compound	space group	system	theory	remark	result	experimental value
rhombohedral scandium iridium oxide (Sc6IrO12)	R-3	neutral antisite Ir on the Sc sublattice (Ir_{Sc}), 38-site supercell, all Δμ = 0 relative to the elemental phases	PBEsol	-	ΔE_f 8.10 eV	-
orthorhombic Sc5PS4	Immm	-	HISS	-	density of states N(E) averaged over approximately E_F ± 0.2 eV 0.379 states/eV per atom	-
orthorhombic ZnNa2Ge2Se6	Fmmm	Se-site P (P_{Se}) (2-fold site), 1-in-24 replacement	r2SCAN	doubtful	calculated widest gap in the density of states around E_F 0.915 eV	undoped ZnNa2Ge2Se6 (tetragonal): band gap = 2.36 eV
Li3As	P63/mmc	(0001) surface, 15.6 Å film	HSE06	-	calculated band gap 1.50 eV	-
orthorhombic ordered Cd0.5Zn0.5S	Pmc21	(110) face, 10.2 Å thick	N12	-	valence band maximum below the vacuum level 5.84 eV	-
AcCd2BiO6	R3	-	DD-RSH-CAM	doubtful	calculated widest gap in the density of states around E_F 3.209 eV	-
Cs2PbGeBr6	I4/mmm	-	HSE06	-	length of lattice vector a 8.150 Å; c-axis length 11.52 Å	-
monoclinic Mg8Rh2Au intermetallic	C2/m	(001) face, 6.2 Å thick	LDA	-	density of states N(E) averaged over approximately E_F ± 0.2 eV 0.431 states/eV per atom	-
triclinic Ba3Pt4Zn7 intermetallic	P-1	neutral interstitial Zn (Zn_{i}), 28-site supercell	HSE06	-	density of states N(E) averaged over approximately E_F ± 0.4 eV 0.355 states/eV per atom	-
Zr3Co2Ga4	P-6	Ir substituting for Co (next to 3 Ga and 6 Zr), 1 in 6	mBEEF	doubtful: it includes the strain energy of another functional's geometry	substitution energy -1.03 eV	-
monoclinic Pt5PdCu6 intermetallic	P2/m	(001) face, 13.0 Å thick	PBEsol	-	electron work function 5.39 eV	-
hexagonal Ni3AgIn2 intermetallic	P-6m2	In-site Zn (Zn_{In}) (6-fold site), 1-in-12 replacement	BLYP	-	density of states N(E) averaged over approximately E_F ± 0.4 eV 0.766 states/eV per atom	-
tetragonal Zn2La2AsSbO2	P4mm	-	SevenNet-0 (machine-learned potential)	-	Hill shear modulus 24.18 GPa; Young's modulus (Voigt–Reuss–Hill average) 63.80 GPa; C11 111.8 GPa; C12 46.89 GPa; C13 40.00 GPa; C33 69.42 GPa	-
tetragonal rubidium copper trichloride	I4/mcm	(100) face, 3.5 Å thick	r2SCAN	-	calculated band gap 0.00 eV	-
tetragonal calcium zirconium manganese silicide (CaZrMn4Si4)	P4/mmm	Zr-site Ta (Ta_{Zr}), 1-in-4 replacement	r²SCAN+rVV10	-	density of states N(E) averaged over approximately E_F ± 0.4 eV 0.442 states/eV per atom; spin polarization P close to the Fermi level -29.77 %; total magnetization of the cell 35.96 μ_B; largest single-site spin moment (m_max) 2.462 μ_B	-
rhombohedral HfGe4SiN8	R3m	neutral N-site vacancy (V_{N}) (next to 4 Ge), 28-site supercell	r2SCAN	-	calculated electronic gap between occupied and empty levels 0.000 eV	-
Nb3Mo3CuAl	R3	Au substituting for Cu, 1 in 4	r²SCAN+SOC	-	density of states N(E) averaged over approximately E_F ± 0.4 eV 1.005 states/eV per atom	-
body-centered cubic tantalum	-	(001) face, 4.9 Å thick	r²SCAN+SOC	-	calculated band gap 0.00 eV	bulk Ta (Im-3m): band gap = 0 eV (a metal, no gap)
monoclinic copper germanide (Cu5Ge)	C2/m	-	PBEsol	-	V/N 11.9 Å³ per atom	-
cubic Ag2AuIn intermetallic	Fm-3m	-	r2SCAN	doubtful: two programs disagree under PBEsol	optical reflectivity at a wavelength of 589 nm 72.29 %; k (589 nm) 4.062; RI at 193 nm 1.055; k (193 nm) 1.421	-
orthorhombic GaMgNO	Pca21	(100) face, 5.6 Å thick	HISS	-	valence band maximum below the vacuum level 6.13 eV	-
tetragonal tantalum vanadium oxide (Ta2VO6)	P42/mnm	vanadium-site Bi (Bi_{V}), 1-in-4 replacement	GAM	not the ground state; doubtful: the moment doesn't fit the electron count, so bands are partly filled on this k-mesh	total magnetization of the cell 9.559 μ_B; largest single-site spin moment (m_max) 2.524 μ_B	-
tetragonal vanadium ruthenium silicide (VRu2Si)	P42/mmc	-	HLE17	-	density of states N(E) averaged over approximately E_F ± 0.4 eV 0.573 states/eV per atom; spin polarization P close to the Fermi level 69.41 %; largest single-site spin moment (m_max) 1.742 μ_B	-
YRh4Ga6	P-6m2	Fe substituting for Rh (10-fold site), 1 in 12	optPBE-vdW	-	density of states N(E) averaged over approximately E_F ± 0.4 eV 0.458 states/eV per atom	-